Calculated properties

When BaTl7Pb (space group I4mm) is calculated with DFT-r2SCAN, the volume is 32.5 Å³ per atom.
We ran DFT-r2SCAN on BaAgSn3 (space group I4mm) and found that its density is 6.88 g/cm³, its energy above competing phases is -8 meV/atom, its cohesive energy is 3.38 eV/atom and its states at Fermi level is 0.24 per eV per atom.
We ran r²SCAN+rVV10 on cubic La₃Se₄ (space group I4̄3d) and found that its magnetic moment is 0.00 μB per atom.
We ran DFT-r2SCAN on Na2Sm3Hg2Tl2 (space group I4/mmm) and found that its formation energy is -0.40 eV per atom.
We ran DFT-r2SCAN on monoclinic Cu₂HfTe₃ (space group C2/m) and found that its static dielectric constant is 18.4.
We ran DFT-HSE06 on tetragonal NaInSnTe₄ (space group I4̄) and found that its computed band gap is 1.86 eV.
When KNaSe (space group Pnma) is calculated with r²SCAN, of the electrons alone, at long wavelengths, the birefringence is 0.012 and the refractive index is 1.905.
We ran r²SCAN+rVV10 on KNa2Ni2N2 (space group P4/mbm) and found that its density is 3.21 g/cm³, its energy above competing phases is -22 meV/atom, its cohesive energy is 3.43 eV/atom and its states at Fermi level is 0.27 per eV per atom.
When CaCuSb (P63/mmc) is measured, the volume is 23.29 Å³/atom (diffraction). We ran DFT-r2SCAN on hexagonal CaCuSb (space group P6₃/mmc) and found that its volume is 23.4 Å³ per atom.
We ran r²SCAN, from the optical spectrum on tetragonal SrCaCu₂O₄ (space group I4/mmm) and found that its plasma energy of the free electrons is 4.23 eV.
In the lab, Bi2O3 (P-421c) shows a volume of 16.88 Å³/atom (diffraction). When tetragonal Bi₂O₃ (space group P4̄2₁c) is calculated with DFT-r2SCAN, the volume is 17.4 Å³ per atom.
We ran r²SCAN+rVV10 on orthorhombic CaBr₂ and found that its magnetic moment is 0.00 μB per atom.